Computed values

| formula | symmetry | system | experimental value | method | remark | calculated VBM–CBM gap [eV] |
|---|---|---|---|---|---|---|
| Si2GeO6 | C222 | biaxial ε∥ = +2%, (010) plane | - | r2SCAN meta-GGA | - | 5.21 |
| tetragonal PtS | - | biaxially strained by +1.5% in the (001) plane, cell otherwise fixed | unstrained PtS (P42/mmc): band gap = 0.64 eV (thermal gap) | PBE0@PBE | - | 2.32 |
| Ni6FeMn | P4/mmm | biaxially strained by +1% in the (001) plane, cell otherwise fixed | - | DFT (PBE) | - | 0.00 |
| C15 Zn2Hf | - | under +3% shear between [001] and [110] | unstrained Zn2Hf (cubic Laves, MgCu2 type, Fd-3m): band gap = 0 eV (a metal, no gap) | DFT (PBEsol) | - | 0.00 |
| TiO2 | P42/nmc | lattice parameters set to HfO2 values | TiO2 (TiO2(B)): band gap = 3.0 eV (n-type) | GW (G0W0 from PBE) | - | 2.92 |
| Mg3Cd2Zn3S8 | Cmm2 | - | - | GLLB-SC | - | 3.93 |
| cubic SnSrO3 | Pm-3m | - | SnSrO3 (perovskite, Pnma): optical gap = 4.06 eV | HSE06@PBE | - | 2.69 |
| NbTaO5 | I4mm | - | - | LDA+U | - | 1.12 |
| ordered Mg0.5Zn0.5O | Pmmn | biaxial ε∥ = +2%, (010) plane | Mg0.5Zn0.5O (alloy): band gap = 4.5 eV (film, metastable solid solution) | HSE06@PBE | - | 4.03 |
| cubic HfO2 | Fm-3m | - | HfO2 (phase not stated): band gap = 5.8 eV (approximate) | DFT-LDA | - | 3.66 |
| TaLaN2O | Fmmm | [010] axis strained uniaxially by +1% | unstrained TaLaN2O (monoclinic perovskite, C2/m): band gap = 1.95 eV (powder, UV-vis diffuse reflectance) | DFT (PBEsol) | - | 0.60 |
| Mg3H4Se5 | P-3m1 | at 6 GPa | - | HSE06 hybrid DFT | - | 3.13 |
| ordered Hg0.5Zn0.5Te | P3m1 | - | - | HSE06 hybrid DFT | - | 0.53 |
| SnSi2Ge3 | P3m1 | biaxial ε∥ = -2.4%, (11-20) plane | - | HSE06 hybrid DFT | doubtful: the k-points may have missed a band edge, or a crossing of bands | 0.25 |
| Zn4GeSiO8 | I-4 | - | - | HSE06@PBE | - | 4.25 |
| LaSiGeTaO8 | I-4m2 | +1.5% biaxial strain in the (100) plane, other dimensions held | - | HSE06@PBE | - | 4.82 |
| Mg2AsCl | R3m | - | - | HSE06 hybrid DFT | - | 0.64 |
| SrPbTiSnO6 | I-4m2 | - | - | DFT-LDA | - | 2.82 |
| AlKRb2F6 | Fm-3m | - | - | HSE06 hybrid DFT | - | 8.88 |
| ordered Sn0.25Ge0.75S | Pm | - | Sn0.25Ge0.75S (Pnma): band gap = 1.4 eV (nanostructure, diffuse reflectance) | B3LYP | doubtful | 1.09 |
| diamond-structure Si | - | at 1.5 GPa | Si (adamantine, Fd-3m) at ambient pressure: band gap = 1.12 eV (300 K) | HSE06 hybrid DFT | - | 1.19 |
| WTiN2 | P-6m2 | biaxial ε∥ = -1%, (0001) plane | - | DFT (PBEsol) | - | 0.00 |
| GaAlN2 | P3m1 | - | - | r2SCAN meta-GGA | - | 3.53 |
| LaYGa2O6 | I-42m | - | - | WC | - | 3.66 |
| Pd2TiTaSi4 | Pm | at 2.5 GPa | - | DFT (PBEsol) | - | 0.00 |
| cubic ZrBaO3 | - | lattice parameters set to PbZrO3 values | unstrained ZrBaO3 (perovskite, Pm-3m): band gap = 5.0 eV (powder, optical spectroscopy) | GW (G0W0 from PBE) | - | 4.75 |
| VGeSi | Fdd2 | - | - | LDA (VWN) | - | 0.00 |
| BiAgBa | P63/mmc | at 1 GPa | - | B3LYP | - | 0.00 |
| Al3YN4 | P3m1 | lattice parameters set to InAl3N4 values | - | DFT-LDA | - | 2.34 |
| cubic PbCsBr3 | Pm-3m | - | - | r2SCAN meta-GGA | - | 2.04 |
| ordered InP0.5As0.5 | Pm | Pm site ordering, fraction of unlike pairs = 44% | - | BLYP | doubtful: the gap is so narrow that the bands may be crossed or inverted | 0.04 |
| TiSrO3 | Imma | - | TiSrO3 (cubic perovskite, Pm-3m): band gap = 3.25 eV | DFT (PBEsol) | - | 1.91 |